First-principles data

We ran SevenNet-l3i5 (machine-learned potential) on MoP (P-6m2) ((0001) plane strained biaxially by -1.2%) and found that its volume per atom is 14.4 Å3/atom. Measurements on unstrained MoP (P-6m2) find a volume of 14.35 Å³/atom (diffraction).
When AuIrLi (Imma) (-2.4% uniaxial strain parallel to [100]) is calculated with GGA-PBEsol, the a-axis length is 4.757 Å, the lattice constant b is 5.450 Å, the c-axis length is 7.877 Å, the crystal density is 12.88 g cm⁻³, the average nearest-neighbor distance is 2.646 Å and the distance from iridium to the closest atom in its first coordination shell is 2.379 Å.